Computed values

When trigonal F6 Li1 Ru1 (P312) (+2% biaxial strain in the (11-20) plane) is calculated with DD-PBE0, the largest local spin magnetic moment μ<sub>spin</sub> is 1.980 μB.
When rhombohedral C1 N2 Ni1 (R-3m) is calculated with r2SCAN+rVV10, the largest local spin magnetic moment μ<sub>spin</sub> is 1.510 μB.
In the lab, C2 Co1 N2 S2 (C2/m) at ambient pressure shows an ordered moment of 3.018 μB (for Co, 1.5 K, powder neutron diffraction). We ran r2SCAN+rVV10+SOC on monoclinic C2 Co1 N2 S2 (C2/m) (at 2 GPa) and found that its largest local spin magnetic moment μ<sub>spin</sub> is 2.517 μB and its largest orbital moment magnitude on any atom is 0.082 μB.
We ran B3PW91 on monoclinic Cr1 Ga1 Nb1 O8 V1 (Cm) and found that its largest local spin magnetic moment μ<sub>spin</sub> is 2.839 μB.
When monoclinic Ba1 Mn1 O1 S1 (P2<sub>1</sub>/m) is calculated with DD-RSH-CAM, the largest local spin magnetic moment μ<sub>spin</sub> is 4.101 μB.
When trigonal Mg3 Mn3 Se4 Te2 (P3m1) (+3% biaxial strain in the (0001) plane) is calculated with AM05+U (remark: not the ground state), the largest local spin magnetic moment μ<sub>spin</sub> is 4.593 μB.
We ran optB86b-vdW on trigonal Mo1 Nb1 Se1 Te3 (P3m1) (-3% biaxial strain in the (0001) plane) (remark: doubtful: a missing or small moment may come from starting with too little spin, or none) and found that its largest local spin magnetic moment μ<sub>spin</sub> is 0.005 μB.
Experimentally, unstrained Mn1 Na1 Sb1 (PbFCl type, P4/nmm) has an ordered moment of 4.08 μB (for Mn, extrapolated to 0 K). We ran r2SCAN+rVV10 on tetragonal Mn1 Na1 Sb1 (P4/nmm) (-1.5% uniaxial strain along [100], other dimensions held) and found that its largest local spin magnetic moment μ<sub>spin</sub> is 4.441 μB.
As measured, NiWO4 (P2/c) has an ordered moment of 2.25 μB (for Ni, by neutron diffraction, on a single crystal). We ran r2SCAN+rVV10 on NiWO4 (P2/c) (+1.5% biaxial strain in the (010) plane) (remark: not the ground state) and found that its largest local spin magnetic moment μ<sub>spin</sub> is 1.679 μB, its strain energy is 4.360 meV atom⁻¹ and its mean in-plane normal stress in the tension-positive convention is 4.365 GPa.
When NaFeO3 (R-3c) (on the lattice of NaRuO3) is calculated with DFT-LDA, the largest local spin magnetic moment μ<sub>spin</sub> is 2.109 μB.
When Mg2NiO3 (Immm) (-1.5% uniaxial strain along [100]) is calculated with r2SCAN+rVV10, the largest local spin magnetic moment μ<sub>spin</sub> is 1.634 μB, the strain energy is 2.105 meV atom⁻¹ and the axial stress under uniaxial loading (tensile positive) is -4.974 GPa.
When monoclinic Br6 H1 Os1 (C2/m) (at 2 GPa) is calculated with r2SCAN-L, the largest local spin magnetic moment μ<sub>spin</sub> is 1.620 μB.
When cubic F6 Mo1 Na1 Tl2 (Fm-3m) (-1% biaxial strain in the (111) plane) is calculated with r2SCAN meta-GGA, the largest local spin magnetic moment μ<sub>spin</sub> is 1.962 μB, the strain energy is 0.681 meV atom⁻¹ and the mean in-plane normal stress in the tension-positive convention is -0.671 GPa.
When orthorhombic Br4 O4 Sc1 V3 (Fmm2) is calculated with r2SCAN+D3(BJ)-ATM, the largest local spin magnetic moment μ<sub>spin</sub> is 1.654 μB and the E<sub>mix</sub> (ref. ScOBr and VOBr, both Pmmn) is 5.790 meV atom⁻¹.
We ran AM05 on tetragonal Mg2 Mn2 Se1 Te3 (P-4m2) (remark: not the ground state) and found that its largest local spin magnetic moment μ<sub>spin</sub> is 4.299 μB.
We ran HSE06 hybrid DFT on CdCo3O4 (R3m) (remark: not the ground state) and found that its largest local spin magnetic moment μ<sub>spin</sub> is 2.596 μB.
We ran r2SCAN meta-GGA on trigonal Ba1 Mn1 O6 W1 (P312) (+1% uniaxial strain along [11-20]) and found that its largest local spin magnetic moment μ<sub>spin</sub> is 2.655 μB, its strain energy is 0.638 meV atom⁻¹ and its axial stress under uniaxial loading (tensile positive) is 1.427 GPa.
When rhombohedral Cr1 Ru2 Si1 (R-3m) is calculated with WC, the largest local spin magnetic moment μ<sub>spin</sub> is 2.042 μB.
We ran HSE06+D3(BJ) on ZrVI6 (P-31m) (at 4 GPa) (remark: not the ground state) and found that its largest local spin magnetic moment μ<sub>spin</sub> is 2.525 μB.
In experiments on unstrained MnGa2Se4 (I-4), the ordered moment is 4.8 μB (for Mn, neutron powder diffraction at 4.2 and 3 K). We ran mBJ on defect chalcopyrite MnGa<sub>2</sub>Se<sub>4</sub> (-3.6% biaxial strain in the (001) plane) and found that its largest local spin magnetic moment μ<sub>spin</sub> is 4.222 μB.
We ran HSE06 hybrid DFT on AgCu2AlO4 (I-42m) and found that its largest local spin magnetic moment μ<sub>spin</sub> is 0.763 μB.
We ran DFT-LDA on hexagonal Ni1 Sr1 (P6<sub>3</sub>/mmc) (on the lattice of BaNi) and found that its largest local spin magnetic moment μ<sub>spin</sub> is 0.095 μB.
We ran r2SCAN+SOC on Rb2MoCl4Br2 (I4/mmm) and found that its largest local spin magnetic moment μ<sub>spin</sub> is 1.699 μB and its largest orbital moment magnitude on any atom is 0.021 μB.
We ran PBEsol+U+SOC on orthorhombic Bi1 Fe2 O8 Sb1 (Immm) (remark: not the ground state) and found that its largest local spin magnetic moment μ<sub>spin</sub> is 4.397 μB and its largest orbital moment magnitude on any atom is 0.015 μB.